First-principles data

α-WO3 (space group P4/ncc, #130) by HSE06@PBE => theoretical smallest direct gap 2.382 eV [expt.: WO3 (P21/c): smallest direct gap 3.5 eV (direct optical gap, photoelectrochemical)]
NbW (space group Cmmm), +0.75% uniaxial strain along [010] by PBE (remark: without LO-TO splitting) => highest zone-center phonon 225 cm-1
14H-SiC, +0.8% uniaxial deformation along [1-100] by PBEsol => volume 10.4 Å³/atom [expt.: unstrained SiC (P3m1): volume 10.35 Å³/atom (diffraction)]
TeSe3 (space group P4/mmm, #123) by WC => density of states within about 0.4 eV of the Fermi level 0.575 states/eV per atom
Sr2CdGeO5 (space group Pmm2, #25) by r2SCAN => formation energy -2.08 eV/atom
thallium telluride TlTe (space group I4/mcm, #140), biaxial ε∥ = +1%, (100) plane by r2SCAN (remark: doubtful) => density of states within about 0.4 eV of the Fermi level 0.243 states/eV per atom
GeSi7C8 (space group R3m, #160) by GFN1-xTB (tight binding) => hole mass (harmonic mean over directions) 0.978 m_e
Cu3PS4 (space group Pm), +1.6% biaxial strain in the (001) plane by LDA => density of states within about 0.2 eV of the Fermi level 0.379 states/eV per atom, energy relative to the unstrained cell 4.890 meV/atom, mean in-plane stress, positive in tension 2.865 GPa